## monoclinic Ba2 I1 P7 (P21/m), neutral Ba vacancy (V(Ba)) (next to 1 I and 10 P), 40-atom cell
HSE06 results
remark: doubtful: the moment doesn't fit the electron count, so bands are partly filled on this k-mesh
calculated widest gap near the Fermi level: 1.440 eV
calculated gap between filled and empty levels: 0.000 eV
net spin moment of the cell: 1 μB
largest spin moment on one atom: 0.250 μB

## BaSnO3 (Imma)
RS-DDH+SOC results
calculated widest gap near the Fermi level: 3.228 eV
calculated gap between filled and empty levels: 3.228 eV
experimental value: BaSnO3 (Pm-3m): band gap = 3.0 eV

## shortite Na2Ca2C3O9, Cl-on-O substitution (Cl(O)) (site 3 of 4), 2.78% Cl
HSE06 results
calculated widest gap near the Fermi level: 3.258 eV
calculated gap between filled and empty levels: 3.258 eV
net spin moment of the cell: 1 μB
largest spin moment on one atom: 0.216 μB
experimental value: undoped Na2Ca2C3O9 (Amm2): optical gap = 6.05 eV (powder, UV cutoff edge in diffuse reflectance)

## monoclinic gadolinium niobate (C2/c), Eu-on-Gd substitution (Eu(Gd)), 1 in 4
r²SCAN results
calculated widest gap near the Fermi level: 2.935 eV
calculated gap between filled and empty levels: 0.842 eV
experimental value: undoped GdNbO4 (monoclinic fergusonite, C2/c): band gap = 4.93 eV (powder, UV-vis diffuse reflectance)

## CdZn3S2Se2 (Cm), In substituting for Cd, 1 in 4
r²SCAN results
calculated widest gap near the Fermi level: 1.560 eV
calculated gap between filled and empty levels: 0.000 eV

## monoclinic strontium metaniobate (P21/c)
HSE06 results
calculated widest gap near the Fermi level: 4.581 eV
calculated gap between filled and empty levels: 4.581 eV
experimental value: band gap = 4.18 eV (powder, UV-vis diffuse reflectance absorption edge)

## wolframite-type indium vanadate (P2/c)
GW (G0W0 from r2SCAN) results
calculated widest gap near the Fermi level: 3.061 eV
calculated gap between filled and empty levels: 3.061 eV

## monoclinic Cd4 Hg3 S8 Zn1 (Pm)
HSE06 results
calculated widest gap near the Fermi level: 1.429 eV
calculated gap between filled and empty levels: 1.429 eV

## bridgmanite (magnesium metasilicate) (Pnma), Pb-on-Si substitution (Pb(Si)), 12.5% Pb
DD-PBE0 results
calculated widest gap near the Fermi level: 6.707 eV
calculated gap between filled and empty levels: 6.707 eV
experimental value: undoped MgSiO3 (enstatite, Pbca): band gap = 8.8 eV (300 K, normal-incidence specular reflectance)

## monoclinic Pb3 S1 Se1 Te1 (C2/m)
HSE06 results
calculated widest gap near the Fermi level: 0.781 eV
calculated gap between filled and empty levels: 0.781 eV

## orthorhombic Al4 Ba1 O7 (Pmn21)
r2SCAN0 results
calculated widest gap near the Fermi level: 7.213 eV
calculated gap between filled and empty levels: 7.213 eV

## tetragonal Ba6 O8 Zr1 (I4/mmm), La-on-Ba substitution (La(Ba)), 1 in 12
PBEsol results
calculated widest gap near the Fermi level: 2.536 eV
calculated gap between filled and empty levels: 0.000 eV

## monoclinic Cd2 Te3 Zn1 (Cc)
HSE06 results
calculated widest gap near the Fermi level: 1.693 eV
calculated gap between filled and empty levels: 1.693 eV

## monoclinic tungsten trioxide (P21/c), Mg-on-W substitution (Mg(W)) (site 1 of 2), 1 in 8
HSE06 results
remark: doubtful: the moment doesn't fit the electron count, so bands are partly filled on this k-mesh
calculated widest gap near the Fermi level: 1.232 eV
calculated gap between filled and empty levels: 0.000 eV
net spin moment of the cell: 3.5 μB
largest spin moment on one atom: 0.755 μB
experimental value: undoped WO3 (P21/c): band gap = 2.6 eV (bulk)

## Mg2CdZnS4 (P3m1), neutral Zn vacancy (site 2 of 2), 48-atom cell
PBEsol results
remark: doubtful: the moment doesn't fit the electron count, so bands are partly filled on this k-mesh
calculated widest gap near the Fermi level: 1.615 eV
calculated gap between filled and empty levels: 0.000 eV

## rhombohedral Ca2 La1 O6 Ru1 (R-3)
HSE06 results
calculated widest gap near the Fermi level: 2.415 eV
calculated gap between filled and empty levels: 2.415 eV
largest spin moment on one atom: 2.220 μB

## 2H-BaNiO3 (P63/mmc)
HSE06 results
calculated widest gap near the Fermi level: 3.340 eV
calculated gap between filled and empty levels: 3.340 eV

## magnesium metagermanate ilmenite, S-on-O substitution (S(O)), 4.17% S
r²SCAN results
remark: doubtful: the cell isn't fully relaxed
calculated widest gap near the Fermi level: 3.840 eV
calculated gap between filled and empty levels: 3.840 eV
experimental value: undoped MgGeO3 (Pbca): optical gap = 5.68 eV (polycrystal, 295 K, diffuse reflectance)

## Ba3Mn2WO9 (P-3m1), Pt substituting for Mn, 1 in 4
r²SCAN results
calculated widest gap near the Fermi level: 0.201 eV
calculated gap between filled and empty levels: 0.201 eV

## CaMgSbI, Bi substituting for Ca in a sheet, 1 in 8
r²SCAN results
remark: doubtful: the moment doesn't fit the electron count, so bands are partly filled on this k-mesh
calculated widest gap near the Fermi level: 1.034 eV
calculated gap between filled and empty levels: 0.000 eV

## wurtzite gallium phosphide (P63mc)
evGW@r2SCAN results
calculated widest gap near the Fermi level: 2.274 eV
calculated gap between filled and empty levels: 2.274 eV
experimental value: GaP (P63mc): band gap = 2.19 eV (nanostructure, film, 10 K, photoluminescence excitation)

## Gd2Ti2O7 (Fd-3m)
M05-2X results
calculated widest gap near the Fermi level: 7.959 eV
calculated gap between filled and empty levels: 7.959 eV
largest spin moment on one atom: 6.975 μB
experimental value: band gap = 3.5 eV (cubic pyrochlore), ordered moment = 6.7 μB (for Gd, give or take 0.1, the largest, on the ordered three quarters of sites, at 0.03 K, by neutron diffraction, on a powder)

## rhombohedral Ca1 H1 P1 Zn1 (R-3m)
vdW-DF-cx results
calculated widest gap near the Fermi level: 0.726 eV
calculated gap between filled and empty levels: 0.726 eV

## LiLa2O3H (Immm), Zr substituting for La, 5.56% Zr
HSE06 results
calculated widest gap near the Fermi level: 2.907 eV
calculated gap between filled and empty levels: 0.000 eV

## spinel magnesium orthogermanate
HSE06 results
calculated widest gap near the Fermi level: 5.234 eV
calculated gap between filled and empty levels: 5.234 eV
experimental value: Mg2GeO4 (spinel, Fd-3m): optical gap = 5.1 eV (film, spectroscopic ellipsometry)

## SnGe4SiN8 (F-43m)
HSE06 results
calculated widest gap near the Fermi level: 3.256 eV
calculated gap between filled and empty levels: 3.256 eV

## monoclinic Ga1 In3 N6 Sc2 (C2/m), neutral N vacancy (V(N)) (next to 4 In and 2 Sc), 36-atom cell
HSE06 results
calculated widest gap near the Fermi level: 0.886 eV
calculated gap between filled and empty levels: 0.000 eV

## orthorhombic As5 Ga6 In1 P2 (Imm2), Ge-on-Ga substitution (Ge(Ga)) (site 5 of 6), 1 in 12
r²SCAN results
calculated widest gap near the Fermi level: 0.624 eV
calculated gap between filled and empty levels: 0.000 eV

## rhombohedral Be2 S4 Se3 Zn5 (R3m), Bi-on-Se substitution (Bi(Se)) (site 1 of 3), 1 in 9
PBEsol results
remark: doubtful: the moment doesn't fit the electron count, so bands are partly filled on this k-mesh
calculated widest gap near the Fermi level: 0.635 eV
calculated gap between filled and empty levels: 0.000 eV

## monoclinic Br1 Ca1 I2 Rb1 (P21/m), S-on-Br substitution (S(Br)), 1 in 6
LDA results
calculated widest gap near the Fermi level: 3.124 eV
calculated gap between filled and empty levels: 0.023 eV

## 2H-YCuO2
HSE06 results
calculated widest gap near the Fermi level: 4.001 eV
calculated gap between filled and empty levels: 4.001 eV
experimental value: YCuO2 (phase not stated): optical gap = 3.5 eV

## orthorhombic Ca2 Ga2 O5 (Ima2), Co-on-Ga substitution (Co(Ga)) (4-fold site), 12.5% Co
HSE06 results
calculated widest gap near the Fermi level: 3.249 eV
calculated gap between filled and empty levels: 3.249 eV
net spin moment of the cell: 4 μB
largest spin moment on one atom: 2.956 μB